First-principles data

According to r2SCAN+rVV10, Ba5SeS4 (Immm) (at 600 kelvin) has a single-grain lattice thermal conductivity κl (a axis, 100 nm grain) of 1.8 W/mK, a lattice thermal conductivity κL of an individual 100 nm crystallite along the b axis of 1.7 W/mK and a lattice thermal conductivity κL of an individual 100 nm crystallite along the c axis of 1.5 W/mK. According to HSE06 + spin-orbit coupling, holes in NbCuK2Se4 (Fddd) has a highest power factor normalised by the relaxation time at 300 K of 11 ×10¹⁰ W/(m K² s), a highest power factor normalised by the relaxation time at 600 K of 30 ×10¹⁰ W/(m K² s) and a highest power factor normalised by the relaxation time at 900 K of 44 ×10¹⁰ W/(m K² s). At the PBEsol + spin-orbit coupling level, WNbTa4 (P4/mmm) shows a ρ (I ∥ a) at 300 K of 13 μΩ-cm and a resistivity ρc at T = 300 K of 23 μΩ-cm. According to HSE06 + spin-orbit coupling, holes in AlAgSrF6 (P-31c) (remark: The holes are so heavy that they may hop rather than move in bands, which the calculation assumes) has a Seebeck coefficient (1e+18 cm⁻³ doping, 900 K) of 888 μV/K, a Seebeck coefficient (1e+19 cm⁻³ doping, 900 K) of 689 μV/K, a Seebeck coefficient (1e+20 cm⁻³ doping, 900 K) of 491 μV/K and a Seebeck coefficient (1e+21 cm⁻³ doping, 900 K) of 291 μV/K. At the r2SCAN meta-GGA level, Cr2AgSe4 (Fd-3m) (at 600 kelvin) shows a 3rd-order/2nd-order force ratio in percent for thermal displacements with classical statistics of 29, a four-phonon scattering as a percentage of all scattering of heat-carrying phonons of 16 and a Wigner coherence term as a percentage of total κL of 9. According to r2SCAN+rVV10, Mo3WTe2S6 (P-6m2) (at 600 kelvin) has a median mean free path of heat carriers of 81 nm, a median heat-carrier speed of 2.9 km/s and a median heat-carrier lifetime of 18 ps. At the r2SCAN + spin-orbit coupling level, electrons in MgBiO2F (P4mm) shows a Seebeck coefficient (1e+18 cm⁻³ doping, 600 K) of -492 μV/K, a Seebeck coefficient (1e+19 cm⁻³ doping, 600 K) of -295 μV/K and a Seebeck coefficient (1e+20 cm⁻³ doping, 600 K) of -116 μV/K. According to HSE06 + spin-orbit coupling, holes in RhSnTe (P21/c) has a peak relaxation-time-normalized power factor at 300 K with S at least 100 μV K⁻¹ in absolute value of 12 ×10¹⁰ W/(m K² s). According to HSE06 + spin-orbit coupling, Ba3V2Se8 (R-3m) has an undoped conductivity σ along lattice vector a divided by scattering time τ at 900 K of 0.0021 ×10¹⁸ per Ω m s and an undoped electrical conductivity over relaxation time along the c axis at 900 K of 0.00037 ×10¹⁸ per Ω m s. According to HSE06 + spin-orbit coupling, electrons in Ti2Ni2AlSb (I-42d) has a Seebeck coefficient (1e+18 cm⁻³ doping, 900 K) of -331 μV/K, a Seebeck coefficient (1e+19 cm⁻³ doping, 900 K) of -432 μV/K, a Seebeck coefficient (1e+20 cm⁻³ doping, 900 K) of -303 μV/K and a Seebeck coefficient (1e+21 cm⁻³ doping, 900 K) of -129 μV/K. At the r2SCAN + spin-orbit coupling level, holes in holmium oxysulfide (P-3m1) shows a highest power factor normalised by the relaxation time at 300 K of 11 ×10¹⁰ W/(m K² s), a highest power factor normalised by the relaxation time at 600 K of 28 ×10¹⁰ W/(m K² s) and a highest power factor normalised by the relaxation time at 900 K of 43 ×10¹⁰ W/(m K² s). Measurements on InAs (F-43m) find an electronic permittivity of 11.8 (single crystal, low-frequency limit of interband (electronic) response) and a refractive index of 3.46 (at 5000 nm). At the HSE06 hybrid DFT level, cubic indium arsenide (F-43m) shows a high-frequency dielectric constant of 11.9, a refractive index of 3.46, a linear birefringence of 0.000, a reflectivity below the band gap of 0.304 and an αel of 10.5 Å³ per formula unit.